Computed values

Q: What does LDA give for Y3CoZn2 in P4/mmm?
A: The magnetic moment per atom is 0.06 μB per atom.

Q: What does SevenNet-0 (machine-learned potential) give for TiWCoCu in Pm (remark: doubtful: it relaxed to a cell whose proportions differ from the given one's by over 8%)?
A: The isotropic shear modulus μ (Hill approximation) is 46.04 GPa, the VRH Young's modulus is 129.3 GPa, the VRH Poisson's ratio is 0.405, the polycrystalline P-wave velocity is 5.154 km/s, the aggregate shear-wave velocity V_S is 2.064 km/s and the elastic-constant Debye temperature T_D is 291.6 K.

Q: What does r2SCAN give for Ru4IrNi in P3m1?
A: The density of states within about 0.2 eV of the Fermi energy is 0.912 states/eV per atom.

Q: What does r2SCAN give for RbFeCl3 in Pm-3m?
A: The maximum local spin moment is 3.526 μ_B.
Measurements on RbFeCl3 (P63/mmc) find an ordered moment of 2 μB (for Fe, 1.6 K, neutron powder diffraction).

Task: estimate the GAM result for LiAgNaTaTe4 in P222 (remark: doubtful: it includes the strain energy of another functional's geometry).
Answer: enthalpy of formation -0.30 eV/atom

Task: estimate the PBEsol+DMFT result for FeIrPtGa in F-43m (with the lattice vectors of FeIrNiGa).
Answer: maximum long-time d-shell magnetic moment in the paramagnetic phase 2.725 μ_B and maximum instantaneous local moment of a d shell 2.879 μ_B

Task: estimate the EAM (force field) result for ZrTi7Au2Ag2 in I4mm (ε_biax = +2.25% in the (001) plane) (remark: doubtful: it relaxed to a cell whose proportions differ from the given one's by over 8%).
Answer: atomic volume 18.6 Å³/atom

Task: estimate the HSE06+D3(BJ) result for TaWSSe3 in P-3m1 (at 8 GPa).
Answer: elastic stiffness coefficient c33 202.4 GPa, elastic stiffness coefficient c44 39.22 GPa and VRH Poisson's ratio 0.262

Q: What does HSE06 give for Cs2InBiBr6 in Fm-3m (ε_biax = -2% in the (001) plane)?
A: The effective mass of electrons is 0.17 m_0.

Task: estimate the M05-2X result for C6H2F4 (tetrafluorobenzene) in P21/c.
Answer: calculated minimum direct energy gap 8.177 eV

Q: What does LAK give for ScV2B6 in P6/mmm (P6/mmm configuration, 50% heteroatomic pairs)?
A: The density of states within about 0.4 eV of the Fermi energy is 0.298 states/eV per atom.

Q: What does LDA give for Pb2TeS in P4/mmm?
A: The lowest optical-branch frequency at the BZ center (negative for an imaginary mode) is -75.64 cm-1.

Task: estimate the r2SCAN+rVV10 result for NbCo4Al3 in I4/mmm.
Answer: enthalpy of formation -0.48 eV/atom

Q: What does PBEsol give for SbTeSe3 in P21/m (at 6 GPa)?
A: The density of states within about 0.2 eV of the Fermi energy is 0.237 states/eV per atom.

Q: What does LDA give for Ca2NbO4 in I4/mmm?
A: The density of states within about 0.2 eV of the Fermi energy is 0.380 states/eV per atom.

Q: What does AM05 give for Ag3NO4 in P-43m?
A: The compression modulus is 93 GPa.